formula & space group & case & functional & volume [Å³ per atom] & lab value \\
\hline
RbCeS$_{2}$ & R$\bar{3}$m & +2.4% uniaxial strain along [1-100] & r²SCAN & 30.5 & unstrained RbCeS2 (R-3m): volume = 29.77 Å³/atom (293 K, diffraction) \\
rock-salt CaSe & Fm-3m & - & r²SCAN & 26.2 & - \\